intermetallic PrCr2Al9 in P6/mmm by PBE => volume 17.9 Å³/atom
K2ClI in R-3m by PBEsol => volume 36.6 Å³/atom
HfWN2 in P-6m2 by optB88-vdW => volume 10.9 Å³/atom
TaPdGe in P4/nmm by PET-OMAD-S (machine-learned potential) => volume 16.4 Å³/atom
GeSi2O6 in C222, -1.2% biaxial strain in the (001) plane by CHGNet 0.3.0 (machine-learned potential) => volume 14.8 Å³/atom
Ag2CdGeSe4 in Fmm2 by PET-OMat-S (machine-learned potential) => volume 27.3 Å³/atom
Sc3In2N5 in I4/mmm by PET-OMAD-S (machine-learned potential) => volume 11.7 Å³/atom
silver manganese oxide (AgMnO2) in Cmcm by MACE-MPA-0 (machine-learned potential) => volume 13.4 Å³/atom
PbSnSSe in Pmm2 by PET-OMAD-S (machine-learned potential) (remark: doubtful) => volume 26.1 Å³/atom
intermetallic La3Tl in Pm-3m by PBE => volume 32.8 Å³/atom; vs experimental value: volume 32.39 Å³/atom (diffraction)
Mg3Hg3Se5S in Cm by PBE => volume 28.1 Å³/atom
MgZnSnGeO6 in R3 by MACE-MPA-0+D3(BJ) (machine-learned potential) => volume 10.8 Å³/atom